hybrid DFT (HSE06) gives La4Hg3Zn (space group P4/mmm) (at 8 GPa) a V/N of 25.8 Å³ per atom. hybrid DFT (HSE06) predicts that Ag3In (space group I4/mmm) has a V/N of 18.7 Å³ per atom. Measurements on Ag3In (Pm-3m) find a volume of 17.79 Å³/atom (diffraction). hybrid DFT (HSE06) gives CdZn4STe4 (space group Imm2) a V/N of 28.2 Å³ per atom. DFT (LDA) predicts that InGa2BAs4 (space group R3m) has a V/N of 21.6 Å³ per atom.